* InGaAl4As4P2 (space group Cm, no. 8): B3PW91 E_onset (α = 10 μm⁻¹) 3.631 eV, reflectivity at 589 nm 25.04 %, refractive index at 589 nm 3.003, extinction coefficient at 589 nm 0.000, refractive index at 193 nm 2.109, extinction coefficient at 193 nm 2.881
* Cs2RuF6 (space group P-3m1, no. 164): r2SCAN (remark: without LO-TO splitting) top zone-centre optical mode 583 cm^-1
* PbRuO3 (space group P2_1/m, no. 11), at 4 GPa: rVV10 (remark: doubtful: the gap is so narrow that the bands may be inverted) effective mass of electrons 2.99 m_e
* YGaSnSi (space group P4/mmm): PBEsol lowest ω_opt(Γ) (< 0 if imaginary) 63.97 cm^-1
* Fe2Pd2Ni3 (space group C2/m): PBEsol average volume per atom 12.0 A^3/atom
* C6H4ClNO2 (space group P1, no. 1), at 2 GPa: PBE0 calculated Eg^dir 5.071 eV
* Mn8P2Sb5As (space group Cm, no. 8): LDA (remark: doubtful: it includes the strain energy of another functional's geometry) formation energy from the elements -0.07 eV per atom
* Co3PtNi2 (space group I4_1/amd, no. 141), +1.2% (001) biaxial strain: PBEsol density of states N(E) averaged over approximately EF ± 0.4 eV 1.179 states/eV per atom, degree of spin polarisation around EF -62.10 %, maximum local spin moment 1.734 μ_B, strain energy 2.612 meV atom⁻¹, average in-plane stress (tensile positive) 3.154 GPa
* Sc6SeTe8 (space group P3m1, no. 156): r²SCAN+rVV10 formation energy from the elements -1.44 eV per atom
* NbAs (space group Cmcm, no. 63): r2SCAN average volume per atom 17.2 A^3/atom; vs lab value: NbAs (I41md): volume = 17.39 Å³/atom (diffraction)
* Li2CdTl (space group F-43m): LDA average volume per atom 18.0 A^3/atom
* LiH3NBr (space group P2_1, no. 4): MACE-MPA-0+D3(BJ) (machine-learned potential) formation energy from the elements -0.97 eV per atom
* Ba2TcS4 (space group I4/mmm, no. 139): HSE06 density of states N(E) averaged over approximately EF ± 0.2 eV 0.217 states/eV per atom
* MnFe11Pt4Pd2Ni2 (space group I4mm): PBEsol magnetic moment 1.69 μB/atom
* 1T-PtTe2, -2% (0001) biaxial strain: r2SCAN (remark: doubtful) average volume per atom 26.5 A^3/atom; vs lab value: unstrained PtTe2 (P-3m1): volume = 24.43 Å³/atom (diffraction)
* alpha-Sr2VO4, (001) biaxial strain, ε∥ = +1.5%, ε⊥ = 0: PBEsol+DMFT largest screened d-shell local moment in the paramagnetic phase 0.721 μ_B, largest instantaneous d-shell magnetic moment 1.578 μ_B, quasiparticle mass renormalization 2.193
* Lu2NBi (space group P4/nmm, no. 129): MS0 (remark: doubtful: it includes the strain energy of another functional's geometry) formation energy from the elements -1.29 eV per atom
* Mg4Pd3In (space group P4/mmm): optB88-vdW density of states N(E) averaged over approximately EF ± 0.2 eV 0.323 states/eV per atom
* Mg4In4Ge (space group Cm, no. 8): PBEsol formation energy from the elements -0.07 eV per atom
* Mg2Fe3Al (space group R-3m): PBEsol (remark: without LO-TO splitting) top zone-centre optical mode 417 cm^-1
* Na2FeC5N6H4O3 (space group Pnnm), -1% biaxial strain in the (001) plane: DSH calculated energy gap 6.10 eV; vs lab value: unstrained Na2FeC5N6H4O3 (Pnnm): optical gap = 2.5 eV (single crystal, along c, 100 K, polarized absorption)
* Heusler FeCo2Ga, at 1.5 GPa: PBEsol+SOC magnetic moment 1.25 μB/atom; vs lab value: FeCo2Ga (Fm-3m) at ambient pressure: saturation moment per atom = 1.29 μB (at 4.2 or 5 K)
* Co6CdHg2Si3 (space group Cmmm): PBEsol density of states N(E) averaged over approximately EF ± 0.4 eV 0.707 states/eV per atom
* LaAuZn2Si (space group Imm2, no. 44), uniaxially strained by +1.2% along [100]: PBEsol density of states N(E) averaged over approximately EF ± 0.2 eV 0.357 states/eV per atom, strain energy 0.811 meV atom⁻¹, uniaxial stress σ (positive in tension) 1.256 GPa